{"formula": "Ga₄SbAs₃", "sg": "Pmn2₁", "xc": "r2SCAN+rVV10", "volume [Å³ per atom]": 23.9}
{"formula": "Li₃Sr₃Zn₂P₂", "sg": "R3m", "xc": "DFT (r2SCAN)", "volume [Å³ per atom]": 23.1}
{"formula": "ZnAl2Te4", "sg": "I-42m", "xc": "HSE06+D3", "volume [Å³ per atom]": 28.9}
{"formula": "KSi₂N₃", "sg": "C2", "case": "NSP calculation", "xc": "r2SCAN+rVV10", "volume [Å³ per atom]": 12.7}
{"formula": "KBICl₃", "sg": "P2₁", "xc": "DFT (r2SCAN)", "volume [Å³ per atom]": 30.0}
{"formula": "Yb₃Ag₂Te₄", "sg": "F-43m", "xc": "r2SCAN+rVV10", "volume [Å³ per atom]": 28.2}
{"formula": "Ti₂VB₂C₂", "sg": "R3m", "xc": "DFT-PBEsol", "volume [Å³ per atom]": 8.9}
{"formula": "L12 ErAl₃", "xc": "DFT (r2SCAN)", "volume [Å³ per atom]": 18.6}
{"formula": "Li₂SiO₃", "sg": "C222₁", "xc": "DFT-PBEsol", "volume [Å³ per atom]": 9.7, "measured": "Li2SiO3 (Cmc21): volume 9.84 Å³/atom (diffraction)"}
{"formula": "Cs3SbTe4", "sg": "P1", "xc": "r2SCAN+rVV10", "volume [Å³ per atom]": 45.7}
{"formula": "τ-boride Ni₂₁Sn₂B₆", "xc": "DFT (r2SCAN)", "volume [Å³ per atom]": 9.9}
{"formula": "Tc₄NiC₂", "sg": "C2/m", "xc": "DFT (r2SCAN)", "volume [Å³ per atom]": 11.4}
{"formula": "CuKrAt", "sg": "P4/nmm", "xc": "r2SCAN+D4", "volume [Å³ per atom]": 35.5}
{"formula": "ZnGa2Br4", "sg": "Fddd", "xc": "r2SCAN+D4", "volume [Å³ per atom]": 33.9}
{"formula": "KCuSc2S4", "sg": "R3m", "xc": "DFT (r2SCAN)", "volume [Å³ per atom]": 20.5}
{"formula": "cubic spinel CdIn₂O₄", "xc": "DFT (r2SCAN)", "volume [Å³ per atom]": 13.9, "measured": "volume 13.75 Å³/atom (diffraction)"}
{"formula": "TlHf₂ZrS₆", "sg": "P-62m", "xc": "DFT (r2SCAN)", "volume [Å³ per atom]": 25.3}
{"formula": "LiCu₂I₃", "sg": "P3m1", "xc": "r2SCAN+rVV10", "volume [Å³ per atom]": 28.1}
{"formula": "Ba₂Y₂Pd₃Pt", "sg": "Pmm2", "xc": "DFT (r2SCAN)", "volume [Å³ per atom]": 26.8}
{"formula": "YAl₃C₃", "sg": "P6₃/mmc", "xc": "DFT (r2SCAN)", "volume [Å³ per atom]": 12.5}
{"formula": "LiAg₂I₃", "sg": "Imm2", "xc": "r2SCAN+rVV10", "volume [Å³ per atom]": 33.6}
{"formula": "RbAu₅Sn₄", "sg": "P-3m1", "xc": "DFT-PBE", "volume [Å³ per atom]": 26.7}
{"formula": "YOBr", "sg": "R-3m", "xc": "DFT (r2SCAN)", "volume [Å³ per atom]": 21.6}
{"formula": "Ca₂MgH₆", "sg": "Fm-3m", "xc": "DFT (r2SCAN)", "volume [Å³ per atom]": 10.8}